Computed values

Compound	Space group	expt.	Method	Result
As1 In1 S4	I4̄	-	DFT-HSE06	calculated minimum direct energy gap 3.31 eV; calculated band gap with SOC 2.93 eV
chalcopyrite BeSiAs₂	I4̄2d	-	r2SCANh	calculated minimum direct energy gap 1.77 eV; density 4.12 g cm⁻³; decomposition energy ΔEd (compound minus competing phases) -123 meV atom⁻¹
Bi4 Mo1 O12 W1	P2₁	Bi4 Mo1 O12 W1 (alloy, Pca21): band gap = 2.59 eV (diffuse reflectance)	DFT-HSE06	calculated minimum direct energy gap 3.24 eV
Ge2 Se1 Te1	R3m	-	DFT-HSE06	calculated minimum direct energy gap 0.90 eV
H6 K2 Sn1	Fm3̄m	-	DFT-HSE06	calculated minimum direct energy gap 2.64 eV
Be4 Te5 Zn1	P3m1	-	DFT-HSE06	calculated minimum direct energy gap 3.24 eV
Be1 O3 Si1	Ibam	-	DFT-HSE06	calculated minimum direct energy gap 7.73 eV
Nb1 O6 Ta1 Zn1	P2₁2₁2	-	DFT-HSE06	calculated minimum direct energy gap 5.27 eV; calculated band gap with SOC 5.21 eV; density 7.04 g cm⁻³; decomposition energy ΔEd (compound minus competing phases) 2 meV atom⁻¹
Ga1 In1 Te2	R3m	-	HSE06+D3	calculated minimum direct energy gap 0.87 eV; density 5.86 g cm⁻³; decomposition energy ΔEd (compound minus competing phases) 25 meV atom⁻¹
Mg2CrH6	C2/c	-	DFT-HSE06	calculated minimum direct energy gap 1.45 eV
Cd5 Cs4 Cu2 S8	Pnc2	-	DFT-HSE06	calculated minimum direct energy gap 2.92 eV
Cs1 La1 O4 Si1	Pnma	-	DFT-HSE06	calculated minimum direct energy gap 6.41 eV; calculated band gap with SOC 6.41 eV
MoO₂ (molybdenum dioxide)	R3m	-	r2SCAN+rVV10	calculated minimum direct energy gap 1.60 eV
YPtSb	F-43m	band gap = 0.16 eV (high-temperature resistivity)	HSEsol	calculated minimum direct energy gap 1.04 eV; density 9.77 g cm⁻³; decomposition energy ΔEd (compound minus competing phases) -202 meV atom⁻¹
Fe1 Ga1 Ge1 Zn1	P4₂nm	-	DFT-HSE06	calculated minimum direct energy gap 0.11 eV
GaSb (gallium antimonide)	-	band gap = 0.7 eV (sphalerite)	DFT-HSE06	calculated minimum direct energy gap 0.77 eV
Ga2 P4 Sn1 Zn1	I4̄	-	HSE06+D3	calculated minimum direct energy gap 2.03 eV; calculated band gap with SOC 1.88 eV; density 4.48 g cm⁻³; decomposition energy ΔEd (compound minus competing phases) 4 meV atom⁻¹
MgAl2BiSbTe	P3m1	-	DFT-HSE06	calculated minimum direct energy gap 1.20 eV
Cd1 Mg2 Te3	P3m1	-	DFT-HSE06	calculated minimum direct energy gap 2.44 eV
As1 Be2 P3 Si2	C2	-	DFT-HSE06	calculated minimum direct energy gap 1.76 eV; density 2.94 g cm⁻³; decomposition energy ΔEd (compound minus competing phases) 5 meV atom⁻¹
K1 Nb1 S2	P6₃/mmc	-	DFT-HSE06	calculated minimum direct energy gap 1.65 eV
Ra1 S2 Se1 Sn1	Cmcm	-	HSE06+D3	calculated minimum direct energy gap 1.18 eV; calculated band gap with SOC 0.98 eV; density 6.14 g cm⁻³; decomposition energy ΔEd (compound minus competing phases) 68 meV atom⁻¹
Cr2 Gd1 O6 Sb1	Pc	-	DFT-HSE06	calculated minimum direct energy gap 3.53 eV; calculated band gap with SOC 3.35 eV
I8 K6 Sr1	Fm3̄m	-	DFT-r2SCAN	calculated minimum direct energy gap 4.70 eV